DFT results

Hg2PdRb2Cl8 (space group No. 12) was studied in DFT (PBEsol), where its volume equals 27.6 Å³ per atom. As measured, Hg2PdRb2Cl8 (C2/m) has a volume of 27.85 Å³/atom (diffraction).